DFT results

At the HSE06@PBE level, trigonal MoSSe (P-3m1) shows a computed energy gap of 1.03 eV. As measured, MoSSe (Janus 1H monolayer, P3m1) has an optical gap of 1.75 eV (monolayer, 77 K, photoluminescence). At the GFN1-xTB (tight binding) level, orthorhombic Ge₄Si (Imma) (-2% biaxial strain parallel to (010)) shows a computed energy gap of 0.00 eV. In the lab, unstrained Ge0.8Si0.2 (diamond, random alloy, Fd-3m) shows a band gap of 0.85 eV (300 K). At the HSE06@PBE level, tetragonal RuIn₃ (P4₂/mnm) (+1.5% [110] uniaxial strain) (remark: doubtful: the step to a band edge, which was taken from another method's bands, may not hold here) shows a computed energy gap of 0.49 eV. According to HSE06@PBE, alpha-Si₃N₄ (-0.75% biaxial strain parallel to (0001)) has a computed energy gap of 6.28 eV. In experiments on unstrained Si3N4 (P31c), the optical gap is 5.6 eV (powder, diffuse reflectance edge).